Computed values

- ordered Cu3In0.5Al0.5 (P-6m2, no. 187): PET-OMAD-S (machine-learned potential) V/N 12.8 Å³ per atom
- Cu4Lu4O4SSe3 (P4mm, no. 99): r2SCAN meta-GGA ΔH_f -2.14 eV/atom
- GaZn2 (P-3m1, no. 164): r2SCAN meta-GGA V/N 15.4 Å³ per atom
- Ru2Ga3 (I4/mmm): DFT-LDA ΔH_f -0.34 eV/atom
- GeSbSe3 (R-3), +1% uniaxial strain along [1-100]: DFT-LDA (remark: without LO-TO splitting) maximum zone-center phonon frequency (no LO-TO splitting) 314 cm^-1
- Fe2Mn2PdPt (P2/m, no. 10): optPBE-vdW (remark: not the ground state) density of states within about 0.2 eV of the Fermi energy 0.930 states/eV per atom, spin polarization near the Fermi level -25.60 %, maximum local spin moment 3.390 Bohr magnetons
- SC16 gallium(III) arsenide, ε_[001] = +2%, uniaxial: r2SCAN50 E_strained − E_unstrained 4.049 meV per atom, uniaxial tensile stress (negative in compression) 3.054 GPa
- ordered Fe2Sb0.5As0.5 (Imma, no. 74): DFT-LDA (remark: doubtful: it includes the strain energy of another functional's geometry) energy of mixing ΔE_mix (reference states: Fe2As and Fe2Sb, both in space group P4/nmm) 42.46 meV per atom
- I6In2LaRb (R3, no. 146): HISS+SOC calculated band-gap energy 3.20 eV
- AlAs2GaIn2P2 (Cm, no. 8): HSE06 hybrid DFT mass density 4.615 g/cc, mean nearest-neighbour distance 2.444 Å, lattice parameter a 13.59 Å, lattice parameter b 4.083 Å, lattice constant c 7.088 Å, cell angle beta (conventional cell) 99.91 deg
- FeB-type hafnium monosilicide, at 2.5 gigapascals: r2SCAN meta-GGA density of states within about 0.2 eV of the Fermi energy 0.202 states/eV per atom
- BrIn2S4Sc (C2/m, no. 12): HSE06 hybrid DFT ΔH_f -0.98 eV/atom
- body-centered cubic molybdenum, ε_[001] = -1.5%, uniaxial: LAK V/N 16.2 Å³ per atom; vs measured: unstrained Mo (Im-3m): volume = 15.57 Å³/atom (diffraction)
- HfO3Zn (R3c, no. 161), ε_[1-100] = +0.75%, uniaxial: r2SCAN meta-GGA static k value 28.6
- 2H-tungsten disulphide (P6_3/mmc, no. 194), shear strain of +1.12% between the [11-20] and [0001] directions: MACE-MPA-0+D3(BJ) (machine-learned potential) E_strained − E_unstrained 0.107 meV per atom, shear stress τ 0.175 GPa
- I6VZr (P-31m, no. 162): PBEsol0 (remark: not the ground state) total magnetic moment per atom 0.38 Bohr magnetons per atom
- AgAu2Zn (Pm, no. 6): LDA (VWN) density of states within about 0.2 eV of the Fermi energy 0.289 states/eV per atom
- Fe2Cu3 (I4/mmm): GGA-PBEsol density of states within about 0.2 eV of the Fermi energy 0.786 states/eV per atom, spin polarization near the Fermi level -51.04 %, modulus of rigidity (Hill average) 65.63 GPa, aggregate Young's modulus Y (VRH) 174.5 GPa, elastic constant C11 283.8 GPa, elastic constant C12 64.52 GPa
- Cl3Cs2K (P-3m1, no. 164), in the unit cell of Cs2KBr3: evGW@r2SCAN calculated direct gap E_g,dir 8.395 eV
- L21 AlNi2Ta: DFT-LDA density of states within about 0.2 eV of the Fermi energy 0.584 states/eV per atom, average Fermi velocity 3.520 10⁵ m/s
- Lu3Ru2In (P4/mmm): GGA-PBEsol calculated band-gap energy 0.00 eV
- α-SnS (Pnma), +1% uniaxial strain along [001]: r2SCAN meta-GGA V/N 25.7 Å³ per atom; vs measured: unstrained SnS (Pnma): volume = 24.54 Å³/atom (diffraction)
- Ga2Na2S3Se (P3m1, no. 156), at 3 gigapascals: optB88-vdW V/N 23.0 Å³ per atom
- O8SnZr3 (P-43m, no. 215): GW (G0W0@LDA) calculated direct gap E_g,dir 5.743 eV
- ordered In0.5Ga0.5S (P2_1/m, no. 11), (010)-plane biaxial strain: +1.6%: HSE06 hybrid DFT longest Ga–neighbour distance in the first coordination sphere 2.369 Å, ε_⊥ (normal to the (010) plane) -0.124 %
- CN3VW3 (P-6m2, no. 187): WC (remark: doubtful: it includes the strain energy of another functional's geometry) ΔH_f -0.61 eV/atom
- BiLiRb2 (Cmcm, no. 63): SG4 calculated direct gap E_g,dir 0.480 eV
- AgGaTi (P4/nmm, no. 129): HSE06 hybrid DFT ΔH_f -0.18 eV/atom
- Ba2Ca2Ag3AuBi4 (Cm): GGA-PBEsol V/N 28.5 Å³ per atom
- AlGaN2 (Pmc21): HSE06+BSE n at 589 nm including e–h interaction 2.326
- Nb2Os3Sn2 (R3m, no. 160): mBEEF (remark: doubtful: the gap is so narrow that the bands may be inverted) electron band mass 0.31 m_e
- ZnZr3Ti2 (P4/mmm): HSE06 hybrid DFT V/N 19.9 Å³ per atom